DFT results

With r2SCAN, we obtain for tetragonal YCo₃Si (P4mm, no. 99) a computed bandgap of 0.00 eV.
Calculations on Ca3La2Fe3O12 (P-1) with r2SCAN yield a computed bandgap of 1.18 eV.
With HSE06, we obtain for monoclinic K₂ZnBr₄ (P2₁, no. 4) a computed bandgap of 5.04 eV.
With HSE06, we obtain for orthorhombic LiGdO₂ (Pnma, no. 62) a computed bandgap of 5.96 eV.
Calculations on rock salt RbBr with an optimally tuned hybrid with spin-orbit coupling yield a computed bandgap of 7.69 eV. Experiment gives it an optical gap of 6.6 eV (lowest absorption peak).
Calculations on triclinic Fe(OH)Cl₂·H₂O (P1, no. 1) with HSE06+D3 yield a computed bandgap of 3.22 eV.
With PBE, we obtain for hexagonal Y₂ReOs₃ (P6₃/mmc, no. 194) (no spin) a computed bandgap of 0.00 eV.
With PBEsol, we obtain for orthorhombic UNb₂B₄ (Immm, no. 71) a computed bandgap of 0.00 eV.
With DD-r2SCANH with spin-orbit coupling, we obtain for tetragonal TlInSe₂ (I4/mcm, no. 140) a computed bandgap of 1.21 eV. In the lab, TlInSe2 (I4/mcm) shows a band gap of 1.1 eV.
Calculations on Ag2TeS3 (Cc) with HSE06 yield a computed bandgap of 2.27 eV.
With HSE06, we obtain for tetragonal AgInGeSe₄ (I-4, no. 82) a computed bandgap of 1.88 eV. Experimentally, AgInGeSe4 (tetragonal) has a band gap of 1.58 eV.
With HSE06, we obtain for tetragonal LiAgAl₂S₄ (I-4, no. 82) a computed bandgap of 3.96 eV.
Calculations on Ir3As2P4 (P21/c) with HSE06 yield a computed bandgap of 1.17 eV.
With HSE06, we obtain for tetragonal KAuSe₂ (P4/mbm, no. 127) a computed bandgap of 1.52 eV.
With HSE06, we obtain for monoclinic CsGeBr₂F (Cm, no. 8) a computed bandgap of 2.90 eV.
Calculations on orthorhombic CsHg₂AlF₆ (Pmmm, no. 47) with HSE06 yield a computed bandgap of 2.41 eV.
With HSE06, we obtain for monoclinic PaCl₃F₂ (C2/m, no. 12) a computed bandgap of 4.10 eV.
Calculations on triclinic Na₃LiRe₄O₁₆ (P1, no. 1) with HSE06 yield a computed bandgap of 6.06 eV.
Calculations on orthorhombic Ca₂CO₄ (Pnma, no. 62) with HSE06 yield a computed bandgap of 7.12 eV.
Calculations on trigonal KAgPdI₆ (P-31c, no. 163) with r2SCAN+rVV10 yield a computed bandgap of 0.25 eV.
Calculations on tetragonal Zr₃Pt₄Sb₄ (I-42m, no. 121) with HSE06 yield a computed bandgap of 1.42 eV.
With r2SCAN+D4, we obtain for triclinic C₃H₇O₃Br (P1, no. 1) (no spin) a computed bandgap of 3.51 eV.
Calculations on tetragonal K₂BaTa₂O₇ (I4/mmm, no. 139) with HSE06 yield a computed bandgap of 3.58 eV.
With PBE, we obtain for tetragonal Mg₄Pd₃Bi (P4/mmm, no. 123) a computed bandgap of 0.00 eV.
With r2SCAN+rVV10, we obtain for monoclinic Nb₆O₁₂I₇ (C2/m, no. 12) a computed bandgap of 1.07 eV.
Calculations on orthorhombic CoNS (Pca2₁, no. 29) with HSE06 yield a computed bandgap of 2.60 eV.
With HSE06, we obtain for CsTaF6 (Fm-3m) a computed bandgap of 8.82 eV.
Calculations on rhombohedral Zn₂V₃F₁₃ (R-3m, no. 166) with r2SCAN+U yield a computed bandgap of 1.58 eV.
Calculations on monoclinic NaTlCl₄ (P2₁/c, no. 14) with HSE06 yield a computed bandgap of 2.97 eV.
Calculations on Tl4TbTe5 (P3m1) with r2SCAN+rVV10 (remark: 4f levels left out) yield a computed bandgap of 0.00 eV.
Calculations on tetragonal TlCd₂GaTe₄ (I-42m, no. 121) with HSE06 yield a computed bandgap of 0.50 eV.
With HSE06, we obtain for orthorhombic Al₂Se₂S (Imm2, no. 44) a computed bandgap of 3.18 eV.